SevenNet-0 (machine-learned potential) gives LaCdPTe (R-3m) a volume per atom of 34.2 Å^3/atom.
PET-MAD-S 1.6 (machine-learned potential) gives YLaLi$_2$S$_4$ (I$\bar{4}$m2, No. 119) a volume per atom of 22.4 Å^3/atom.
GGA-PBEsol predicts that Al$_5$NbTi$_2$ (I4/mmm, No. 139) has a volume per atom of 15.7 Å^3/atom.
EAM (force field) gives CuAg$_5$Ni$_4$ (P4/mmm, No. 123) a volume per atom of 14.6 Å^3/atom.
r2SCAN meta-GGA predicts that V$_8$Ti$_3$ZrN$_4$ (I4mm, No. 107) has a volume per atom of 12.1 Å^3/atom.
r2SCAN+rVV10 gives Zr$_4$CoN$_5$ (I4/m, No. 87) (remark: not the ground state) a volume per atom of 11.6 Å^3/atom.
MACE-MPA-0 (machine-learned potential) predicts that CsCN (Pmmn) has a volume per atom of 31.4 Å^3/atom.
r2SCAN+rVV10 predicts that Ge$_6$HfSe$_8$ (R$\bar{3}$, No. 148) has a volume per atom of 26.0 Å^3/atom.
GGA-PBEsol gives Mg$_2$PbSe$_2$Te (Immm, No. 71) (+2.25% uniaxial strain along [001]) a volume per atom of 25.6 Å^3/atom.
r2SCAN meta-GGA gives Nb2AgCo3 (R-3m) a volume per atom of 13.6 Å^3/atom.
CHGNet 0.3.0 (machine-learned potential) gives TaLaBa$_2$O$_6$ (C2/m, No. 12) (-1% uniaxial strain along [100]) a volume per atom of 16.5 Å^3/atom.
PET-OMat-S (machine-learned potential) gives ZnCu$_2$O$_4$ (I4$_1$/a, No. 88) a volume per atom of 10.1 Å^3/atom.
BEEF-vdW gives BiSnAu$_2$ (P$\bar{6}$m2, No. 187) (P-6m2 order with 50% unlike pairs) a volume per atom of 26.2 Å^3/atom.
MACE-MPA-0 (machine-learned potential) predicts that AuIr$_2$CoY$_2$ (C2/m, No. 12) has a volume per atom of 18.1 Å^3/atom.
PET-OMat-S+D3(BJ) (machine-learned potential) predicts that C8H20Cu2I2N4S4 (P-1) has a volume per atom of 11.8 Å^3/atom. As measured, it has a volume of 12.75 Å³/atom (296 K, diffraction).
DFT-LDA gives Li2AgF3 (P-3m1) a volume per atom of 9.4 Å^3/atom.